In the lab, CaCuO2 (P4/mmm) shows a bulk modulus of 96 GPa.
Q: What does DFT (r2SCAN) give for infinite-layer CaCuO₂?
A: The B_0 is 137 GPa.

Q: What does r2SCAN+U give for BaMnO3 [Pm-3m]?
A: The B_0 is 170 GPa.

Task: estimate the DFT (r2SCAN) result for paulmooreite (Pb₂As₂O₅).
Answer: B_0 28 GPa

Q: What does r2SCAN+U give for RbAlW₂O₈ [#164]?
A: The B_0 is 40 GPa.